1. Na6CrS4 (sodium chromium sulfide) [P6_3mc], AFM, alternating (0001) planes: r2SCAN largest local magnetic moment (spin contribution) 3.562 μB, ΔE vs. ferromagnetic start 6.15 meV per Cr atom
2. MnNaPO5 [P-1], [001]–[010] shear strain: +4.5%: TASK largest local magnetic moment (spin contribution) 2.895 μB
3. C4H12Br4FeP [F-43m], ε_biax = +2% in the (001) plane: LDA largest local magnetic moment (spin contribution) 3.573 μB
4. ErAgTe2 [P-421m], at 1 GPa: HSE06 largest local magnetic moment (spin contribution) 2.997 μB
5. Li2Ce2O2TeS [Imma]: HSE06 largest local magnetic moment (spin contribution) 0.964 μB
6. TaMnCo2 [P4/mmm], spins up-up-down: BLYP largest local magnetic moment (spin contribution) 1.696 μB
7. Sc3TiO [Pm-3m]: r2SCAN (remark: not the ground state; doubtful: differences from other cells or methods may come from unequal k-meshes, smearings or other settings) largest local magnetic moment (spin contribution) 1.707 μB
8. C12H11Cl3CoN6 [P-1], external pressure of 1 GPa: SCAN0 largest local magnetic moment (spin contribution) 2.689 μB
9. Pb2NiF6 [P-3m1]: rMGGAC largest local magnetic moment (spin contribution) 1.782 μB
10. Ca2MnSe3 (calcium manganese selenide) [Cmcm], FM: HSE12s largest local magnetic moment (spin contribution) 4.495 μB
11. Fe-langasite Fe3Sr3Si2SbO14, parallel spin alignment: r²SCANh largest local magnetic moment (spin contribution) 3.819 μB [expt.: Fe3Sr3Si2SbO14 (P321): ordered moment 4.31 μB (for Fe, 1.8 K, neutron powder diffraction)]
12. LuVF6 (lutetium vanadium fluoride) [Fm-3m]: r²SCAN+SOC largest local magnetic moment (spin contribution) 1.881 μB, largest orbital moment magnitude on any atom 0.130 μB
13. LaCoRhPt3 [Imma]: r2SCAN (remark: not the ground state; doubtful: two programs disagree under PBEsol) largest local magnetic moment (spin contribution) 2.189 μB
14. CuSnO2 (copper tin oxide) [C2/m], ε_biax = -3% in the (010) plane: HSE12 largest local magnetic moment (spin contribution) 0.738 μB
15. MnTiCl6 (manganese titanium chloride) [R-3]: r2SCAN largest local magnetic moment (spin contribution) 4.475 μB
16. K2BaMnV2O8 [P-3m1]: EV93 largest local magnetic moment (spin contribution) 4.420 μB
17. PbMnWO6 (lead manganese tungsten oxide) [P312], constrained to the BaMnWO6 lattice: BEEF-vdW largest local magnetic moment (spin contribution) 2.795 μB
18. KMnBiCl6 (potassium manganese bismuth chloride) [P312]: HSE06 largest local magnetic moment (spin contribution) 4.560 μB
19. Sr2CaRuO6 (strontium calcium ruthenium oxide) [I4/m], ε_biax = -0.8% in the (001) plane: HSE06 largest local magnetic moment (spin contribution) 1.183 μB, strain energy 1.239 meV/atom, average in-plane stress (tensile positive) -1.851 GPa
20. NaHoO2 (sodium holmium oxide) [C2/m], P2/m-ordered, unlike-pair fraction 50%: PBEsol+U largest local magnetic moment (spin contribution) 3.933 μB
21. PuRb2O2Cl4 [C2/m]: r2SCAN largest local magnetic moment (spin contribution) 1.623 μB
22. Mn2HgGeO6 [R3]: HSE06 largest local magnetic moment (spin contribution) 4.553 μB
23. Hg2CrAl3O8 (mercury chromium aluminum oxide) [R-3m]: r2SCAN largest local magnetic moment (spin contribution) 2.917 μB
24. Ca3MnN3 (calcium manganese nitride) [Cmcm]: r2SCAN (remark: not the ground state) largest local magnetic moment (spin contribution) 1.800 μB